Simulation summary

monoclinic ordered Cd₀.₂₅Hg₀.₂₅Zn₀.₅Te₀.₅Se₀.₅ (space group Cm, monoclinic) was studied in DFT-HSE06, where its mass density equals 6.125 g/cm3, its nearest-neighbor distance averaged over all atoms equals 2.579 angstrom, its lattice parameter a equals 16.12 angstrom, its cell parameter along the b axis equals 4.328 angstrom, its c-axis lattice parameter equals 7.517 angstrom and its conventional-cell β equals 117.7 deg.

Within HSE12s, LaY2In (space group P4/mmm) is found to have a mean atomic volume of 31.9 Å^3/atom.

Within r²SCAN+rVV10, trigonal Pb₂SSnTe₂ (space group P3m1, trigonal) (under biaxial strain of -1.6% in the (0001) plane) is found to have an E_strain of 3.640 meV per atom and an average in-plane stress (tensile positive) of -1.195 GPa.

Within DFT-PBEsol, tetragonal ordered Mg₀.₅Zn₀.₅S (space group I4̄2d, tetragonal) is found to have a computed smallest direct gap of 2.689 eV.

tetragonal AgGaZr₂ (space group P4/mmm, tetragonal) was studied in HISS, where its computed bandgap equals 0.00 eV.

MgLaScCd (space group Imm2) was studied in SG4, where its mean atomic volume equals 25.7 Å^3/atom.

monoclinic Al₂CaO₄ (space group P2₁/m, monoclinic) (under biaxial strain of +0.8% in the (001) plane) was studied in HSE06+BSE, where its index of refraction at 589 nm (excitons included) equals 1.844. In experiments on unstrained Al2CaO4 (P21/c), the refractive index is 1.643 (at 589 nm).

Within MS0, tetragonal CdCsNaS₄Sn (space group I4̄, tetragonal) is found to have a computed smallest direct gap of 2.440 eV.

Within r²SCANh, monoclinic CsPb₂RbSTe₂ (space group Cm, monoclinic) (+1.8% [001]/[010] shear strain) is found to have a computed smallest direct gap of 1.965 eV.

orthorhombic C₃HfTaV (space group Imm2, orthorhombic) was studied in PET-OMAD-S (machine-learned potential), where its E_f equals -0.70 eV per atom.

Sr3Ca3SnS8 (space group R-3m) (+1.5% uniaxial strain along [11-20]) was studied in r²SCAN+D3(BJ)-ATM, where its mean atomic volume equals 26.1 Å^3/atom.

Within optB88-vdW, cubic TaTiW₂ (space group Fm3̄m, cubic) is found to have a mean atomic volume of 16.5 Å^3/atom.

orthorhombic AlGa₂Mo₃Sb₃ (space group Fmm2, orthorhombic) (under biaxial strain of -2.4% in the (100) plane) was studied in r²SCAN-L, where its computed bandgap equals 0.00 eV.

Within r²SCAN+SOC, Fe2Pd3Zn (space group P4/mmm) is found to have a computed bandgap of 0.00 eV.

Within DFT-r2SCAN, Ti2Al3 (space group P4/m) is found to have a ρph(300 K) in the ab plane of 25.64 μΩ cm, a phonon-limited resistivity along the c axis at 300 K of 36.04 μΩ cm, an EPC constant λ of 0.279 and an electronic MFP λe (T = 300 K) of 6.210 nm.

trigonal Ba₂CdF₆ (space group P3̄m1, trigonal) was studied in SevenNet-0+D3(BJ) (machine-learned potential), where its mean atomic volume equals 16.4 Å^3/atom.

cubic AgBaBiSr (space group F4̄3m, cubic) (under biaxial strain of +3% in the (111) plane) was studied in HISS, where its computed bandgap equals 0.24 eV.

monoclinic CN₃Nb₂Ta₂ (space group Pm, monoclinic) was studied in DFT-PBEsol, where its K0 equals 335 GPa.

monoclinic Cl₂F₄K₂Ti (space group C2/m, monoclinic) was studied in DFT-HSE06, where its computed bandgap equals 4.93 eV.

Within DFT-HSE06, B4P3Sb (space group Amm2) (+1.5% uniaxial strain along [100]) is found to have a computed bandgap of 1.17 eV.

tetragonal AlRu (space group P4/mmm, tetragonal) was studied in DFT-r2SCAN, where its mean atomic volume equals 13.3 Å^3/atom. In the lab, AlRu (Pm-3m) shows a volume of 13.39 Å³/atom (diffraction).

Within HSE06+D3(BJ), rhombohedral Pd₃S₅Se (space group R3, rhombohedral) is found to have a lowest Γ-point phonon frequency excluding acoustic modes (imaginary reported as negative) of 148.0 1/cm.

CSi3 (space group P-3m1) was studied in DFT-PBEsol, where its lowest Γ-point phonon frequency excluding acoustic modes (imaginary reported as negative) equals 90.89 1/cm.

cubic H₆Mg₂Ru (space group Fm3̄m, cubic) was studied in BLYP (remark: without LO-TO splitting), where its highest optical phonon frequency at Γ equals 1984 1/cm.